Formula & Space group & Theory & Mean atomic volume [Å³/atom] & lab value \\
\hline
rocksalt lanthanum monotelluride & - & GGA-PBE & 34.1 & volume 33.22 Å³/atom (diffraction) \\
cubic Ag1 Mo1 & Pm$\bar{3}$m & EAM (force field) & 16.4 & - \\